Benchmark for C5H5AgN2O4 (C2/c)

Volume
- calculated, r²SCAN+rVV10: 9.95 Å³/atom
- expt.: 10.71 Å³/atom (296 K, diffraction)